| Compound | Space group | Case | Functional | Remark | Highest Γ-point phonon frequency [cm-1] | experiment |
|---|---|---|---|---|---|---|
| 8H-carborundum | - | - | DFT-PBEsol | without LO-TO splitting | 943 | SiC (3-layer polytype, F-43m): highest zone-centre phonon = 795 cm⁻¹ (Raman) |
| SrRh$_2$Sb$_2$ | P3$_2$21 | - | DFT-PBEsol | without LO-TO splitting | 282 | - |
| LuAuO2 | P63/mmc | - | DFT (r2SCAN) | without LO-TO splitting | 692 | - |
| antiperovskite Ti$_3$AlC | - | +1.2% (001) biaxial strain | DFT-PBEsol | without LO-TO splitting | 720 | - |